Simulation summary

r²SCAN+rVV10 run on CaGa5 (P6/mmm), (21-31) surface finished: surface energy γ = 0.66 J/m2
SCAN run on YSc3O6 (P2_1/m, monoclinic) finished: volume = 11.4 Å³/atom
r²SCAN+U run on Li4Ni3V3Sb2O16 (C2/m, monoclinic) finished: maximum atomic magnetic moment μ_max = 1.67 Bohr magnetons, saturation magnetization = 0.04 T, lowest energy among non-FM spin configurations, referenced to FM = -2 meV per magnetic atom
HSE06 run on Y11RuF36 (P1, triclinic) finished: calculated lowest direct bandgap = 4.07 eV
LDA run on MoRu3 (P-6m2, hexagonal) finished: crystal density = 12.21 g/cm³, energy above the lowest-energy combination of other phases = 103 meV per atom, DOS at the Fermi level = 0.96 per eV per atom
the study of doping limits (r²SCAN, against HSE06's band edges) run on alpha-Al4SiC4 finished: n-type doping limit below the CBM = 0.81 eV
r²SCAN+rVV10 run on Hf2SiPTe2 (P-4m2, tetragonal) finished: volume = 22.2 Å³/atom
r²SCAN+rVV10 run on cryolite-type sodium yttrium chloride finished: volume = 24.3 Å³/atom; vs observed: volume 25.23 Å³/atom (293 K, diffraction)